Computed values

Compound	Theory	Reuss bulk modulus at 300 K by r2SCAN [GPa]	observed
rock-salt scandium antimonide	r²SCAN, Reuss's bound at 300 K	67.8	bulk modulus = 58 GPa (powder, synchrotron X-ray diffraction under pressure)
cubic strontium ferrate(IV)	r²SCAN, Reuss's bound at 300 K	152.1	bulk modulus = 146 GPa